{"compound": "Al4 N3 P1", "space_group": "P-43m", "system": "P = 8 GPa", "method": "DFT (PBEsol)", "lowest ω_opt(Γ) (< 0 if imaginary) [cm^-1]": 234.3, "Tr(κ_L)/3 at 300 K [W m-1 K-1]": 77.09, "orientation-averaged phonon thermal conductivity at 300 K for isotopically pure material [W m-1 K-1]": 77.11}
{"compound": "Al1 Li1 O6 Si2", "space_group": "C222", "observed": "Al1 Li1 O6 Si2 (phase not stated): formation enthalpy = -3.1283 eV/atom (298 K)", "method": "r2SCAN meta-GGA", "E_form [eV per atom]": -3.1}
{"compound": "Y2ScInN4", "space_group": "Cmmm", "method": "r2SCAN meta-GGA", "remark": "without LO-TO splitting", "highest-frequency Γ mode without LO–TO splitting [cm^-1]": 630}
{"compound": "elemental silver (Ag)", "system": "under uniaxial strain of +1.6% in the [111] direction", "observed": "unstrained Ag (Fm-3m): volume = 16.87 Å³/atom (diffraction)", "method": "CHGNet 0.3.0 (machine-learned potential)", "V/N [Å³/atom]": 18}